Computed values

We ran DFT-PBEsol on the C1 Si5 (100) surface (space group Imm2) (film 3.5 angstroms in thickness) and found that its electron affinity is 4.37 eV. Measurements on Cu3BiS3 (P212121) find a formation enthalpy of -209.9 kJ/mol (powder, 298 K, EMF with solid electrolyte). When Cu3BiS3 (space group P212121) is calculated with DFT-PBE, the formation energy is -0.21 eV/atom. We ran HSE06@PBE on the (001) surface of KSbSe2 (space group P2/c) (6.3 Å film) and found that its calculated band gap is 1.72 eV. When Bi-site As (As_{Bi}) (site 2 of 2) in Bi2 O6 Sn1 Zn1 (space group R3) (1 out of 8) is calculated with mBJ, the calculated widest gap near the Fermi level is 3.999 eV and the calculated gap between filled and empty levels is 3.999 eV. We ran DFT-r2SCAN on a neutral Hf-on-Ti antisite (site 1 of 3) in Hf4Ti3IrSi8 (space group Pm) (32-atom cell, from the pure elements) and found that its formation energy is -0.06 eV. When Fe-site Cr (Cr_{Fe}) in Fe1 Li1 P1 (space group P4/nmm) (25% Cr-doped) is calculated with DFT-PBEsol, the lattice constant a is 3.632 Å, the lattice constant c is 6.019 Å, the mean distance from the doped site to its 4 nearest neighbours is 2.257 Å and the change in volume per atom is 1.039 %. We ran DFT-PBEsol on Al-site Zn (Zn_{Al}) (site 2 of 2) in Al4 Cu15 (space group P4/mmm) (25% Zn-doped) and found that its density of states within about 0.4 eV of the Fermi level is 0.303 states/eV per atom. In the lab, AlAs (F-43m) shows an ionisation energy of 6 eV. When the (10-10) surface of wurtzite AlAs (space group P63mc) (6.9 Å film) is calculated with SCAN, the ionization energy is 5.64 eV. When the marcasite iron ditelluride (010) surface (space group Pnnm) (film 12.3 angstroms in thickness) is calculated with RPBE (remark: doubtful: it includes the strain energy of another functional's geometry), the surface energy is 0.82 J/m2. We ran HSE06@PBE on La5 O9 Y1 (space group P3m1) (remark: doubtful) and found that its calculated widest gap near the Fermi level is 5.581 eV and its calculated gap between filled and empty levels is 5.581 eV. We ran DFT-PBEsol on O-site N (N_{O}) in Al1 Ga1 O3 (space group R-3) (8.33% N-doped) and found that its lattice constant a is 4.914 Å, its lattice constant c is 13.30 Å, its mean distance from the doped site to its 4 nearest neighbours is 1.995 Å and its change in volume per atom is 1.165 %. We ran DFT-PBE on a neutral missing La atom (V_{La}) in A-lanthanum oxide (La-rich chemical potentials, 30 atoms per supercell, biaxial ε∥ = +1.5% in (0001)) (remark: doubtful: it includes the strain energy of another functional's geometry) and found that its formation energy is 12.12 eV. When O4 Pb3 Sn1 (space group Pm) is calculated with vdW-DF-C09 (remark: doubtful: it includes the strain energy of another functional's geometry), the formation energy is -1.28 eV/atom. We ran DFT-r2SCAN on Co4 Ga1 Mn2 Si1 (space group R-3m) and found that its density of states within about 0.4 eV of the Fermi level is 0.411 states/eV per atom, its spin polarisation near the Fermi level is 59.22 % and its largest spin moment on one atom is 2.933 μB. When the O6 Sn1 Sr2 Zr1 (100) surface (space group I4/m) (film 8.7 angstroms in thickness) is calculated with DFT-PBE, the calculated smallest direct gap is 2.527 eV. When Mg1 O4 Si1 Zn1 (space group C2/m) is calculated with DFT-PBE, the mean electron effective mass is 0.36 m_e.